1. AuCa<sub>2</sub>NRh (P4/mmm): LDA cell volume per atom 17.8 Å^3/atom
2. Ga<sub>3</sub>Hf (Fmmm): r2SCAN cell volume per atom 16.8 Å^3/atom; vs measured: Ga3Hf (I4/mmm): volume 17.01 Å³/atom (diffraction)
3. KLiO<sub>6</sub>Ta<sub>2</sub> (Pmm2): PET-MAD-S 1.6 (machine-learned potential) cell volume per atom 12.6 Å^3/atom
4. Nb<sub>3</sub>W<sub>5</sub> (P4/mmm): SCAN+rVV10 cell volume per atom 16.3 Å^3/atom
5. GaPtZn<sub>2</sub> (P4/mmm): r²SCAN+SOC cell volume per atom 14.8 Å^3/atom
6. Ag<sub>4</sub>CaS<sub>4</sub>Sr (C2/m): MS-B86bl cell volume per atom 22.0 Å^3/atom
7. ZnTe (P6422), +2.25% uniaxial strain along [0001]: HSE06 cell volume per atom 26.4 Å^3/atom; vs measured: unstrained ZnTe (F-43m): volume 28.22 Å³/atom (diffraction)
8. AlN<sub>2</sub>Sc (P4/nmm): HSE06 cell volume per atom 10.0 Å^3/atom
9. AlAsGaSb (R3m): OFR2 cell volume per atom 25.7 Å^3/atom
10. Ag<sub>3</sub>NaSe<sub>4</sub>Zr (P-43m): PET-OMAD-S (machine-learned potential) cell volume per atom 26.9 Å^3/atom
11. Ga5As4Sb (R3m): HISS+SOC cell volume per atom 23.6 Å^3/atom
12. Ga<sub>2</sub>Pt<sub>3</sub>Sr (P6/mmm): HSEsol+SOC cell volume per atom 17.8 Å^3/atom
13. Au<sub>2</sub>CuTa<sub>4</sub> (Cmmm): EAM (force field) cell volume per atom 17.6 Å^3/atom
14. Al<sub>2</sub>Ge<sub>2</sub>La (I4/mmm): PBEsol cell volume per atom 20.0 Å^3/atom; vs measured: Al2Ge2La (P-3m1): volume 22.43 Å³/atom (diffraction)
15. rutile HfO<sub>2</sub>, at 2.5 GPa: PBEsol cell volume per atom 12.3 Å^3/atom; vs measured: HfO2 (P21/c) at ambient pressure: volume 11.53 Å³/atom (diffraction)
16. Ga<sub>2</sub>SSe (R3m): LDA cell volume per atom 18.6 Å^3/atom